{"compound": "Ge5SiC2", "space_group": "R3m", "method": "SG4", "volume per atom [Å³ per atom]": 16.4}
{"compound": "Cd4S3Se", "space_group": "I4/mmm", "system": "uniaxially strained by +1% along [100]", "method": "DFT (r2SCAN)", "volume per atom [Å³ per atom]": 21.1}
{"compound": "VNi", "space_group": "P2_1/m", "system": "uniaxially strained by +1.6% along [010]", "method": "DFT (PBEsol)", "volume per atom [Å³ per atom]": 11.6}
{"compound": "Mg4SSe3", "space_group": "Pm-3m", "system": "under 9 GPa", "method": "DFT (r2SCAN)", "volume per atom [Å³ per atom]": 17.7}
{"compound": "MgCd4Se2Te3", "space_group": "R3m", "method": "DFT (LDA)", "volume per atom [Å³ per atom]": 31.0}
{"compound": "BTe", "space_group": "Fmm2", "method": "HSE06+D3", "volume per atom [Å³ per atom]": 20.9}
{"compound": "Al3BN2As2", "space_group": "P3m1", "method": "HISS", "volume per atom [Å³ per atom]": 13.8}
{"compound": "CuCrSe2", "space_group": "R3m", "system": "under 5 GPa", "method": "r2SCAN+rVV10", "volume per atom [Å³ per atom]": 17.9, "experiment": "CuCrSe2 (R3m) at ambient pressure: volume 18.89 Å³/atom (diffraction)"}
{"compound": "SrCaSeTe", "space_group": "R3m", "method": "DFT (PBEsol)", "volume per atom [Å³ per atom]": 30.4}
{"compound": "La2C2N4ClF", "space_group": "Pm", "method": "DFT (PBEsol)", "volume per atom [Å³ per atom]": 14.9}
{"compound": "Cd6Be2Se5Te3", "space_group": "P3m1", "method": "DFT (r2SCAN)", "volume per atom [Å³ per atom]": 28.1}
{"compound": "RbTlI2O6", "space_group": "Pm", "method": "DFT (r2SCAN)", "volume per atom [Å³ per atom]": 18.6}
{"compound": "MoV2B6", "space_group": "P6/mmm", "method": "DFT (r2SCAN)", "volume per atom [Å³ per atom]": 8.1}
{"compound": "TaIrSi", "space_group": "F-43m", "system": "-0.75% biaxial strain parallel to (001)", "method": "DFT (PBEsol)", "volume per atom [Å³ per atom]": 17.0, "experiment": "unstrained TaIrSi (Pnma): volume 14.64 Å³/atom (diffraction)"}
{"compound": "Pb2CdSnTe4", "space_group": "R3m", "method": "DFT (PBEsol)", "volume per atom [Å³ per atom]": 31.1}
{"compound": "HfPtPdCu", "space_group": "I-4m2", "system": "+2.4% biaxial strain parallel to (001)", "method": "MACE-MPA-0 (machine-learned potential)", "volume per atom [Å³ per atom]": 15.9}